Computed values

intermetallic La3Cu2Cd4 (space group C2/m, monoclinic), on the lattice of La3Cu2Zn4 by r²SCAN -> density of electronic states g(E) within roughly 0.2 eV on either side of the Fermi level 0.778 states/eV per atom
hcp copper by LAK -> density of electronic states g(E) within roughly 0.2 eV on either side of the Fermi level 0.317 states/eV per atom, ⟨vF⟩ 10.39 10⁵ m/s
UCu2Si2 (space group P4/nmm) by optB88-vdW -> density of electronic states g(E) within roughly 0.2 eV on either side of the Fermi level 1.314 states/eV per atom, spin polarization P close to the Fermi level 75.91 %, largest on-site spin moment 2.033 μ_B; vs experimental value: UCu2Si2 (I4/mmm): ordered moment 2 μB (for U, neutron powder diffraction)
MgNi4Ga3 (space group R-3m), at 4 GPa by GGA-PBEsol -> density of electronic states g(E) within roughly 0.2 eV on either side of the Fermi level 0.436 states/eV per atom